DFT results

crystal  symmetry  functional  mean atomic volume [Å³ per atom]  experiment
B2 C4 Y1  P3_121  DFT (r2SCAN)  11.0  -
Ga3 N2 Nb6  P6_3/mcm  DFT (r2SCAN)  15.0  -
P1 Ta3  I-4  DFT (r2SCAN)  16.2  P1 Ta3 (P42/n): volume 16.15 Å³/atom (diffraction)
Hf3ZnN  Pm-3m  DFT (r2SCAN)  16.7  -